First-principles data

With SevenNet-0 (machine-learned potential), we obtain for L10 FeNi [P4/mmm, no. 123] (uniaxially strained by +0.8% along [001]) a strain energy per atom of 0.336 meV per atom and a longitudinal stress in uniaxial tension (+) or compression (−) of 1.175 GPa.
With LDA (VWN)+SOC, we obtain for NbTiB$_{2}$ [P4/mmm, no. 123] (lattice fixed to that of TiNbC$_{2}$) a density of states within about 0.2 eV of the Fermi energy of 0.321 states/eV per atom and a mean magnitude of the group velocity on the Fermi surface of 7.103 10⁵ m/s.
Calculations on CaCN$_{2}$ [R$\bar{3}$m, no. 166] (ε$_{biax}$ = +1% in the (0001) plane, all other strains zero) with PBEsol (remark: without LO-TO splitting) yield an ω$_{max}$(Γ) of 2062 1/cm. When unstrained CaCN2 (R-3m) is measured, the highest zone-centre phonon is 2031 cm⁻¹ (powder, IR absorption).
With HSE06@PBE, we obtain for Ga$_{3}$PAs$_{2}$ [Imm2, no. 44] a calculated band-gap energy of 1.34 eV.
With PBEsol, we obtain for Pb$_{7}$S$_{2}$Se$_{5}$ [R$\bar{3}$m, no. 166] (remark: doubtful) an electron effective mass of 0.12 mₑ.
With WC, we obtain for ordered MgS$_{0.5}$Te$_{0.5}$ [P3m1, no. 156] a calculated min. direct gap of 1.453 eV.
With SCAN, we obtain for Li$_{2}$F [P$\bar{3}$m1, no. 164] (uniaxially strained by -1.6% along [11$\bar{2}$0]) (remark: doubtful) a density of states within about 0.2 eV of the Fermi energy of 0.121 states/eV per atom.
Calculations on TaLa$_{2}$SbO$_{8}$ [Cm, no. 8] ((010) biaxial strain, ε = +2%) with PET-OMAD-S+D3(BJ) (machine-learned potential) yield a strain energy per atom of 6.512 meV per atom and an average in-plane stress (σ$_{xx}$ + σ$_{yy}$)/2 (tensile > 0) of 3.724 GPa.
With LDA, we obtain for ordered Mg$_{0.4}$Zn$_{0.6}$O [Cm, no. 8] (uniaxially strained by +1.5% along [100]) a cell volume per atom of 11.5 A^3/atom.
With PW91, we obtain for Al$_{3}$InC$_{3}$ [P$\bar{6}$m2, no. 187] (lattice fixed to that of InGa$_{3}$C$_{3}$) a calculated band-gap energy of 0.00 eV.
Calculations on HfGeO4 [Cmmm] (on the lattice of TiGeO4) with PBEsol (remark: without LO-TO splitting) yield an ω$_{max}$(Γ) of 921 1/cm.
With PBE, we obtain for K$_{2}$GeAs$_{2}$ [Ibam, no. 72] ((001) biaxial strain, ε = +3%) a harmonic mean of the directional hole effective masses of 1.018 mₑ.
With PBEsol, we obtain for Zr2Nb2Si3Ge [Pm] an average nearest-neighbor distance at the 12-coordinate Zr site of 2.951 Å.
With PBEsol, we obtain for ordered Ga$_{1.5}$Al$_{0.5}$O$_{3}$ [Cm, no. 8] (uniaxially strained by +2% along [010]) a cell volume per atom of 10.4 A^3/atom.
With PET-OMat-S (machine-learned potential), we obtain for Hf$_{4}$Zn$_{3}$SnO$_{12}$ [Im$\bar{3}$, no. 204] (uniaxially strained by +2.4% along [110]) a strain energy per atom of 4.150 meV per atom and a longitudinal stress in uniaxial tension (+) or compression (−) of 4.581 GPa.
With r2SCAN, we obtain for ordered AlW$_{0.5}$Mo$_{0.5}$ [C2/m, no. 12] ((001) biaxial strain, ε = +1%) a density of states within about 0.2 eV of the Fermi energy of 0.471 states/eV per atom, a mean magnitude of the group velocity on the Fermi surface of 6.704 10⁵ m/s, a strain energy per atom of 3.637 meV per atom and an average in-plane stress (σ$_{xx}$ + σ$_{yy}$)/2 (tensile > 0) of 3.782 GPa.
With PET-OMAD-S (machine-learned potential), we obtain for In₆GaAlAs₈ [Pm, No. 6] a Hill shear modulus of 25.93 GPa and a Hill Young's modulus E$_{H}$ of 67.15 GPa.
With PBEsol, we obtain for As2FeAlO6 [C2/m] a ΔE$_{f}$ of -1.37 eV atom⁻¹.
With LDA, we obtain for ScTiBe$_{2}$Si$_{2}$ [P$\bar{3}$m1, no. 164] (pressurized to 4 GPa) a density of states within about 0.2 eV of the Fermi energy of 0.364 states/eV per atom.
Calculations on NaCl-type CeO ((111) biaxial strain, ε = -0.5%) with PBE+SOC yield a mean magnitude of the group velocity on the Fermi surface of 1.604 10⁵ m/s.
Calculations on AgLiH$_{2}$O$_{2}$ [Pma2, no. 28] (pressurized to 6 GPa) with HSE06 yield a calculated band-gap energy of 2.58 eV.
With LDA, we obtain for LuSi$_{2}$NbO$_{8}$ [I$\bar{4}$m2, no. 119] ((001) biaxial strain, ε = -1.5%) a cell volume per atom of 10.4 A^3/atom.
Calculations on CoNiO2 [R-3m] (+2.4% biaxial strain in the (11-20) plane, other dimensions held) with PBE yield a mean distance to the closest neighbouring atom of 2.124 Å, a distance from cobalt to the closest atom in its first coordination shell of 2.139 Å and a longest Co–X distance (X = first-shell neighbor) of 2.178 Å.
Calculations on SrCa [Pm-3m] with PBEsol yield a D$_{calc}$ of 2.332 g/cm^3, a mean distance to the closest neighbouring atom of 3.894 Å, a unit-cell parameter a of 4.497 Å and a closest interatomic contact involving calcium of 3.894 Å.
With PBE, we obtain for LuF3 [P-3m1] (-1.2% uniaxial strain along [0001]) a frequency of the lowest Γ-point optical mode (negative values denote imaginary frequencies) of 122.6 1/cm.
With rev-vdW-DF2, we obtain for Pb$_{2}$AsTaO$_{6}$ [Pmm2, no. 25] (lattice fixed to that of Pb$_{2}$SbTaO$_{6}$) a mean distance to the closest neighbouring atom of 2.003 Å and an average nearest-neighbor distance at the 5-coordinate As site of 2.126 Å.
Calculations on LiInO [P$\bar{4}$2m, no. 111] with PBE yield a ΔE$_{f}$ of -0.94 eV atom⁻¹.
With r2SCAN, we obtain for Zr$_{2}$W$_{3}$Si$_{4}$ [C2/m, no. 12] a unit-cell parameter a of 12.87 Å, a cell length b of 4.668 Å, a c-axis lattice parameter of 4.957 Å, a D$_{calc}$ of 9.854 g/cm^3, a mean distance to the closest neighbouring atom of 2.615 Å and a β (conventional cell) of 106.7 deg.
Calculations on cubic BN with LDA yield a total energy with respect to the P$\bar{6}$m2 structure of -63.47 meV per atom, a Hill shear modulus of 405.2 GPa, a Hill Young's modulus E$_{H}$ of 905.3 GPa, a Poisson's ratio (Voigt–Reuss–Hill average) of 0.117 and an empirically estimated Vickers hardness of 61.19 GPa. Experimentally, it has a shear modulus of 405 GPa (cubic, polycrystal, 298 K), a Young's modulus of 909 GPa (cubic (c-BN)), a Poisson's ratio of 0.15 (cubic) and a Knoop hardness of 47 GPa (cubic, HK0.1).
Calculations on CuP$_{2}$SbSe$_{6}$ [C2, no. 5] with r²SCAN+rVV10 (remark: doubtful: it includes the strain energy of another functional's geometry) yield a ΔE$_{f}$ of -0.16 eV atom⁻¹.
Calculations on hexagonal H$_{4}$NF with revPBE+D3(BJ) yield a Hill shear modulus of 4.90 GPa, a Hill Young's modulus E$_{H}$ of 14.01 GPa, a c$_{11}$ of 41.64 GPa, a c$_{12}$ of 31.59 GPa and a c$_{13}$ of 27.73 GPa.
Calculations on Pt$_{2}$ThSi$_{2}$ [P4/nmm, no. 129] ((001) biaxial strain, ε = -2%) with PBEsol yield a cell volume per atom of 17.3 A^3/atom.